Li2CdSnS4 (Pmn2_1, #31) by HSE06 -> calculated smallest direct gap 3.09 eV, calculated energy gap including spin-orbit interaction 3.07 eV, crystal density 3.39 g/cm3, signed distance to the hull of all other phases (positive above) -11 meV/atom [measured: band gap = 3.26 eV (powder, diffuse reflectance), optical gap = 3.26 eV (diffuse-reflectance spectroscopy)]
CaCu2Zn3 (P6/mmm) by r2SCAN+rVV10 -> K0 89 GPa
ZnGeAsP (I2_12_12_1, #24) by DD-r2SCANH with spin-orbit coupling -> calculated VBM–CBM gap 1.5 eV
orthorhombic perovskite TbGaO3, (1 0 0) surface plane by r2SCAN+rVV10 (remark: 4f levels left out) -> E_vac − E_VBM 6.5 eV
HfZn2Al (P4/mmm, #123), (1 1 2) surface plane by r²SCAN -> surface formation energy 2.0 J/m^2
LiCuAl2S4 (I-4, #82) by HSE06 -> calculated smallest direct gap 3.63 eV
LaSbS3 (P2_12_12_1, #19) by r²SCAN -> ΔHf -1.4 eV/atom
Hg2ZnS3 (Cmc2_1, #36) by DD-RSH-CAM with spin-orbit coupling -> calculated VBM–CBM gap 1.6 eV